Calculated properties

r2SCAN+rVV10 gives CoNiS<sub>4</sub>Sn in No. 62 a site magnetic moment (max.) of 1.01 μB, a magnetisation μ<sub>0M</sub> of 0.00 T, a spin polarization ratio at the Fermi energy (absolute value) of 0.00 % and an E(lowest non-FM order) − E(FM) of -9 meV per magnetic atom.

r²SCAN gives CaCu5-type Co<sub>5</sub>La in No. 191 a site magnetic moment (max.) of 1.87 μB and a spin polarization ratio at the Fermi energy (absolute value) of 60 %. In experiments on Co5La (P6/mmm), the ordered moment is 1.6 μB (for Co, 293 K, time-of-flight neutron powder diffraction).

r2SCAN+U predicts that CuCdFeSnO5 in Pmn21 has a site magnetic moment (max.) of 3.84 μB, a magnetisation μ<sub>0M</sub> of 0.00 T and an E(lowest non-FM order) − E(FM) of -176 meV per magnetic atom.

r²SCAN gives Ir2FeAl in P4/mmm a site magnetic moment (max.) of 3.42 μB, a magnetisation μ<sub>0M</sub> of 0.96 T, a spin polarization ratio at the Fermi energy (absolute value) of 49 % and an E(lowest non-FM order) − E(FM) of 23 meV per magnetic atom.

r²SCAN predicts that CoFeO<sub>3</sub> in No. 148 has a site magnetic moment (max.) of 3.71 μB, a magnetisation μ<sub>0M</sub> of 0.00 T and an E(lowest non-FM order) − E(FM) of -68 meV per magnetic atom.

r2SCAN+U+rVV10 predicts that FeO<sub>4</sub>Ta in No. 12 has a site magnetic moment (max.) of 3.91 μB, a magnetisation μ<sub>0M</sub> of 0.00 T and an E(lowest non-FM order) − E(FM) of -81 meV per magnetic atom. In the lab, FeO4Ta (P42/mnm) shows an ordered moment of 2.96 μB (for Fe, 77 K).

r²SCAN gives Al<sub>3</sub>Pt<sub>2</sub>V in No. 166 a site magnetic moment (max.) of 2.17 μB, a magnetisation μ<sub>0M</sub> of 0.17 T, a spin polarization ratio at the Fermi energy (absolute value) of 22 % and an E(lowest non-FM order) − E(FM) of -18 meV per magnetic atom.

r²SCAN gives CuFeNi<sub>2</sub> in No. 123 a site magnetic moment (max.) of 3.19 μB, a magnetisation μ<sub>0M</sub> of 1.19 T, a spin polarization ratio at the Fermi energy (absolute value) of 54 % and an E(lowest non-FM order) − E(FM) of 44 meV per magnetic atom.

r²SCAN gives CaLa3Mg5 in P4/nmm (remark: the magnetic order is undecided) a site magnetic moment (max.) of 0.13 μB, a magnetisation μ<sub>0M</sub> of 0.00 T, a spin polarization ratio at the Fermi energy (absolute value) of 1 % and an E(lowest non-FM order) − E(FM) of 2 meV per magnetic atom.

r²SCAN predicts that Mn<sub>3</sub>Pd<sub>7</sub> in No. 12 has a site magnetic moment (max.) of 4.19 μB, a magnetisation μ<sub>0M</sub> of 0.00 T, a spin polarization ratio at the Fermi energy (absolute value) of 0.00 % and an E(lowest non-FM order) − E(FM) of -46 meV per magnetic atom.

r²SCAN gives Cr3MnSi4 in R3 a site magnetic moment (max.) of 2.06 μB, a magnetisation μ<sub>0M</sub> of 0.71 T, a spin polarization ratio at the Fermi energy (absolute value) of 26 % and an E(lowest non-FM order) − E(FM) of 12 meV per magnetic atom.

r2SCAN+rVV10 gives NdFeTe3 in P4/nmm (remark: 4f moments left out) a site magnetic moment (max.) of 3.19 μB, a magnetisation μ<sub>0M</sub> of 0.00 T, a spin polarization ratio at the Fermi energy (absolute value) of 0.00 % and an E(lowest non-FM order) − E(FM) of -296 meV per magnetic atom.

r2SCAN+rVV10 gives CrSSe<sub>3</sub>TiZn in No. 129 a site magnetic moment (max.) of 3.18 μB, a magnetisation μ<sub>0M</sub> of 0.00 T, a spin polarization ratio at the Fermi energy (absolute value) of 0.00 % and an E(lowest non-FM order) − E(FM) of -12 meV per magnetic atom.

r²SCAN predicts that GaMn<sub>3</sub>NbZr in No. 164 has a site magnetic moment (max.) of 3.17 μB, a magnetisation μ<sub>0M</sub> of 0.00 T, a spin polarization ratio at the Fermi energy (absolute value) of 0.00 % and an E(lowest non-FM order) − E(FM) of -118 meV per magnetic atom.

r²SCAN predicts that Fe4DySi2 in Pnnm, no. 58 (remark: 4f moments left out) has a site magnetic moment (max.) of 2.57 μB, a magnetisation μ<sub>0M</sub> of 1.07 T, a spin polarization ratio at the Fermi energy (absolute value) of 26 % and an E(lowest non-FM order) − E(FM) of 6 meV per magnetic atom.

r2SCAN+U gives CdCu<sub>3</sub>MnO<sub>6</sub>Sb in No. 5 a site magnetic moment (max.) of 4.28 μB, a magnetisation μ<sub>0M</sub> of 0.00 T and an E(lowest non-FM order) − E(FM) of -1 meV per magnetic atom.

r2SCAN+rVV10 predicts that CrGa<sub>3</sub>Te<sub>6</sub> in No. 13 (remark: the magnetic order is undecided) has a site magnetic moment (max.) of 3.21 μB, a magnetisation μ<sub>0M</sub> of 0.12 T, a spin polarization ratio at the Fermi energy (absolute value) of 57 % and an E(lowest non-FM order) − E(FM) of 0.0 meV per magnetic atom.

r²SCAN gives Heusler Co<sub>2</sub>LuSn a site magnetic moment (max.) of 1.40 μB, a magnetisation μ<sub>0M</sub> of 0.00 T, a spin polarization ratio at the Fermi energy (absolute value) of 0.00 % and an E(lowest non-FM order) − E(FM) of -98.9 meV per magnetic atom.

r2SCAN+U predicts that SrFe4O7 in C2/c has a site magnetic moment (max.) of 3.69 μB, a magnetisation μ<sub>0M</sub> of 0.00 T and an E(lowest non-FM order) − E(FM) of -279 meV per magnetic atom.

r²SCAN gives Fe<sub>2</sub>Ta in No. 194 a site magnetic moment (max.) of 2.55 μB, a magnetisation μ<sub>0M</sub> of 1.24 T, a spin polarization ratio at the Fermi energy (absolute value) of 36 % and an E(lowest non-FM order) − E(FM) of 43 meV per magnetic atom.

r2SCAN+rVV10 predicts that O<sub>5</sub>RuV in No. 25 has a site magnetic moment (max.) of 0.93 μB, a magnetisation μ<sub>0M</sub> of 0.00 T and an E(lowest non-FM order) − E(FM) of -51.5 meV per magnetic atom.

r²SCAN gives Li2CaTi3Sb2Te3 in R3m a site magnetic moment (max.) of 1.25 μB, a magnetisation μ<sub>0M</sub> of 0.00 T, a spin polarization ratio at the Fermi energy (absolute value) of 0.00 % and an E(lowest non-FM order) − E(FM) of -72 meV per magnetic atom.

r2SCAN+U gives O<sub>4</sub>TiV<sub>2</sub> in No. 10 a site magnetic moment (max.) of 2.04 μB, a magnetisation μ<sub>0M</sub> of 0.00 T and an E(lowest non-FM order) − E(FM) of -161 meV per magnetic atom.

r²SCAN gives F<sub>7</sub>InPd<sub>2</sub> in No. 20 a site magnetic moment (max.) of 1.39 μB, a magnetisation μ<sub>0M</sub> of 0.00 T and an E(lowest non-FM order) − E(FM) of -66 meV per magnetic atom.